First-principles data

## PbFCl-type LaOCl
r2SCAN results
cell volume per atom: 19.6 Å3/atom
experimental value: volume = 19.46 Å³/atom (diffraction)

## RuNbTi2 [#129]
r2SCAN results
cell volume per atom: 15.9 Å3/atom

## ThFeI5Cl [#1]
r²SCAN+U results
cell volume per atom: 42.2 Å3/atom

## CuTiSi [#189]
PBE results
cell volume per atom: 13.9 Å3/atom

## Cs3CuO3 [R3]
PBE results
cell volume per atom: 29.1 Å3/atom

## KMgO3H3 [#146]
r²SCAN+rVV10 results
cell volume per atom: 9.5 Å3/atom

## AuCdF7 [#2]
r2SCAN results
cell volume per atom: 12.9 Å3/atom

## Mn13Lu2O16 [#12]
r²SCAN+U results
cell volume per atom: 11.6 Å3/atom